Task: estimate the DFT-LDA result for AuNiIn [#216] (in the AuAgIn lattice).
Answer: magnetic moment 0.00 μB/atom

Task: estimate the DFT (PBEsol) result for Cr5NiPt2N2 [#139] (remark: doubtful).
Answer: magnetic moment 0.36 μB/atom

Task: estimate the HLE17 result for SrMoF6 [P312] (+1.6% biaxial strain in the (11-20) plane, other dimensions held).
Answer: magnetic moment 0.25 μB/atom

Q: What does r2SCAN+rVV10 give for CrFe4Co [#216]?
A: The magnetic moment is 2.55 μB/atom.

Q: What does HISS give for MoV2S6 [#148] (in the MoSn2S6 lattice)?
A: The magnetic moment is 0.44 μB/atom.

Task: estimate the DFT (r2SCAN) result for A15 iron (+2.4% (001) biaxial strain, out-of-plane dimension fixed).
Answer: magnetic moment 2.73 μB/atom
Measurements on unstrained Fe (bcc, Im-3m) find a saturation moment per atom of 2.2 μB (0 K).

Q: What does optB86b-vdW give for CoPt [#166]?
A: The magnetic moment is 1.02 μB/atom.
Experiment gives CoPt (CuAu type, P4/mmm) a saturation moment per atom of 1 μB (0 K, ordered state).

Task: estimate the r2SCAN+rVV10 result for SrCr2F6 [#162].
Answer: magnetic moment 0.89 μB/atom

Task: estimate the HSEsol result for manganese thiochromite [#2] (in the MnCr2Se4 lattice) (remark: doubtful).
Answer: magnetic moment 0.00 μB/atom
Measurements on unstrained MnCr2S4 (spinel, Fd-3m) find a saturation moment per atom of 0.171 μB (canted Yafet-Kittel spin structure).

Task: estimate the PBEsol+SOC result for Co2Ni4Pt3 [#12].
Answer: magnetic moment 0.79 μB/atom

Q: What does DFT (r2SCAN) give for K2MoF5 [#123] (remark: not the ground state; doubtful: two programs disagree under PBEsol)?
A: The magnetic moment is 0.38 μB/atom.

Task: estimate the rVV10 result for Fe2Ta2TeSe5 [#6] (remark: not the ground state).
Answer: magnetic moment 0.34 μB/atom

Task: estimate the r2SCAN+rVV10 result for BaMnPF [#129].
Answer: magnetic moment 1.19 μB/atom

Task: estimate the LDA (VWN) result for cubic perovskite strontium ferrate(IV) [#221].
Answer: magnetic moment 0.69 μB/atom
Experiment gives SrFeO3 (Pm-3m) a saturation moment per atom of 0.7 μB (in a saturating field, 4 K, pulsed-field magnetization along [111]).

Q: What does DFT (r2SCAN) give for CoCu5 [#123] (in the CoPt5 lattice)?
A: The magnetic moment is 0.35 μB/atom.

Q: What does DFT (r2SCAN) give for Cu2SiO4 [#122] ((001) plane strained biaxially by +1.6%)?
A: The magnetic moment is 0.29 μB/atom.